NiIrGeSi (Pmc2_1) / BLYP / calculated bandgap: 0.0 eV
BiNa (P4/mmm) / PET-MAD-S 1.6 (machine-learned potential) / frequency of the lowest Γ-point optical mode (negative values denote imaginary frequencies): 109.7 cm⁻¹
TaWCo6 (P4/mmm) / DFT-PBE / volume per atom: 12 Å3/atom
Pd4AuAgSn4 (Pm), +1.5% shear strain between [100] and [010] / DFT (LDA) / electronic DOS in a window of about ±0.2 eV centered on the Fermi energy: 0.342 states/eV per atom / elastic strain energy: 0.250 meV per atom / tangential stress: 0.279 GPa
Zn2SSe (P3m1), P3m1 order with 12% unlike pairs / DFT-PBE / total energy with respect to the P63mc-ordered phase: -0.444 meV per atom
MoAs (I4_1md) / DFT-PBEsol / frequency of the lowest Γ-point optical mode (negative values denote imaginary frequencies): 124.9 cm⁻¹
TiSiC2 (P6_3mc) / DFT-PBE (remark: without LO-TO splitting) / top zone-centre optical mode: 782 cm⁻¹
FeSrBaF6 (Aea2) / PBE+U / maximum local spin moment: 3.780 μ_B
Mo3B (Cmcm) / MS2 / electronic DOS in a window of about ±0.2 eV centered on the Fermi energy: 0.638 states/eV per atom
SnRb2GeBr6 (P4/mmm) / PET-OMAD-S+D3(BJ) (machine-learned potential) / frequency of the lowest Γ-point optical mode (negative values denote imaginary frequencies): -44.59 cm⁻¹
GaInCu2O4 (P-3m1) / DFT (r2SCAN) / calculated lowest direct bandgap: 1.500 eV
L12 GaPt3 (Pm-3m) / DFT-PBE / volume per atom: 15 Å3/atom; vs experiment: GaPt3 (P4/mbm): volume 14.76 Å³/atom (diffraction)
CoFe3B4 (Imm2) / revPBE / electronic DOS in a window of about ±0.2 eV centered on the Fermi energy: 0.518 states/eV per atom / spin polarization P close to the Fermi level: -57.84 % / maximum local spin moment: 1.713 μ_B
IrPt3GeSi3 (Pm) / MACE-MPA-0 (machine-learned potential) / Hill shear modulus: 70.74 GPa / modulus of elasticity (Hill average): 189.4 GPa
Au4Hf3 (R-3) / SevenNet-0 (machine-learned potential) / Hill shear modulus: 18.72 GPa / modulus of elasticity (Hill average): 53.96 GPa / c11: 180.1 GPa / c12: 148.6 GPa / c13: 130.8 GPa / c33: 192.4 GPa
AlBN2 (P3m1), +1.2% uniaxial strain along [0001] / DFT-PBE / volume per atom: 8 Å3/atom